Q: What does PBE give for strontium orthoplumbate (space group No. 139) (pressurized to 4 GPa)?
A: The unit-cell parameter a is 4.239 Å, the unit-cell parameter c is 12.60 Å, the theoretical density is 6.548 g/cc, the mean distance to the closest neighbouring atom is 2.189 Å and the ⟨d⟩ from the Pb site to its 6 NNs is 2.130 Å.

Q: What does PBE give for V2TaNbO8 (space group Immm) (+0.8% uniaxial strain along [001])?
A: The unit-cell parameter a is 6.023 Å, the b-axis lattice constant is 6.622 Å, the unit-cell parameter c is 6.787 Å, the theoretical density is 6.180 g/cc, the mean distance to the closest neighbouring atom is 2.000 Å and the min. V–1NN distance is 1.989 Å.

As measured, MgGdNi4 (F-43m) has a = 7.037 Å (powder X-ray diffraction).
Task: estimate the PBEsol result for MgGdNi4 (space group F-43m).
Answer: unit-cell parameter a 6.919 Å, theoretical density 8.347 g/cc and mean distance to the closest neighbouring atom 2.572 Å

In the lab, WO3 (monoclinic, P21/c) shows a = 7.297, b = 7.528, c = 7.68 Å (powder, P21/n setting, XRD Rietveld refinement, on the paper's own axes). In the lab, unstrained WO3 (P21/c) shows a density of 7.27 g/cm³.
Q: What does PBE give for monoclinic tungstic oxide (space group No. 14) (-1% [100] uniaxial strain)?
A: The unit-cell parameter a is 7.655 Å, the b-axis lattice constant is 7.573 Å, the unit-cell parameter c is 7.867 Å, the theoretical density is 6.753 g/cc, the mean distance to the closest neighbouring atom is 1.811 Å and the min. O–1NN distance is 1.784 Å.